First-principles data

1. skippenite (Bi2Se2Te) in R-3m, at 3 GPa: r2SCAN+D3(BJ) (remark: without LO-TO splitting) maximum zone-center phonon frequency (no LO-TO splitting) 181 1/cm; vs experiment: Bi2Se2Te (rhombohedral tetradymite-type, R-3m) at ambient pressure: highest zone-centre phonon = 159 cm⁻¹ (300 K, polarised micro-Raman)
2. LaAgCdSb2 in P3m1, +4.5% shear strain between [11-20] and [1-100]: SevenNet-0 (machine-learned potential) (remark: without LO-TO splitting) maximum zone-center phonon frequency (no LO-TO splitting) 136 1/cm
3. ordered Mg0.2Cd0.8S in R3m, -1.2% biaxial strain in the (11-20) plane: PET-MAD-S 1.6 (machine-learned potential) (remark: without LO-TO splitting) maximum zone-center phonon frequency (no LO-TO splitting) 381 1/cm
4. Heusler NbRu2Al, +1.5% biaxial strain in the (001) plane, other dimensions held: r2SCAN (remark: without LO-TO splitting) maximum zone-center phonon frequency (no LO-TO splitting) 297 1/cm
5. Re2CoGa in F-43m, on the lattice of Mn2CoGa: r2SCAN (remark: without LO-TO splitting) maximum zone-center phonon frequency (no LO-TO splitting) 246 1/cm
6. WMoTiC3 in P-6: BEEF-vdW (remark: without LO-TO splitting) maximum zone-center phonon frequency (no LO-TO splitting) 646 1/cm
7. AsSeCl in P6_3mc: rev-vdW-DF2 (remark: without LO-TO splitting) maximum zone-center phonon frequency (no LO-TO splitting) 285 1/cm
8. Na2ZnSiSe4 in I-42m: r2SCAN (remark: without LO-TO splitting) maximum zone-center phonon frequency (no LO-TO splitting) 417 1/cm
9. CdSnO3 in Cmcm, on the lattice of SrSnO3: r2SCAN (remark: without LO-TO splitting) maximum zone-center phonon frequency (no LO-TO splitting) 601 1/cm
10. 2H-SiC in P63mc, +3% shear strain between [1-100] and [0001]: PBEsol (remark: without LO-TO splitting) maximum zone-center phonon frequency (no LO-TO splitting) 826 1/cm; vs experiment: unstrained SiC (3-layer polytype, F-43m): highest zone-centre phonon = 795 cm⁻¹ (Raman)
11. ordered HgS0.25Se0.25Te0.5 in R3m, on the lattice of Cd4SSeTe2: MACE-MPA-0 (machine-learned potential) (remark: without LO-TO splitting) maximum zone-center phonon frequency (no LO-TO splitting) 221 1/cm
12. Ta2Ru2CN in Pm: PBEsol (remark: without LO-TO splitting) maximum zone-center phonon frequency (no LO-TO splitting) 655 1/cm
13. CrZrCN in R3m: PBEsol (remark: not the ground state; without LO-TO splitting) maximum zone-center phonon frequency (no LO-TO splitting) 633 1/cm
14. MoRh2Al3 in P4/mmm: PET-MAD-S 1.6 (machine-learned potential) (remark: without LO-TO splitting) maximum zone-center phonon frequency (no LO-TO splitting) 392 1/cm
15. Ru3ZnGa2 in P4/mmm: PET-OMat-S (machine-learned potential) (remark: without LO-TO splitting) maximum zone-center phonon frequency (no LO-TO splitting) 222 1/cm
16. AgIn2AsS2 in I-4m2, at 1 GPa: HSE06 (remark: without LO-TO splitting) maximum zone-center phonon frequency (no LO-TO splitting) 304 1/cm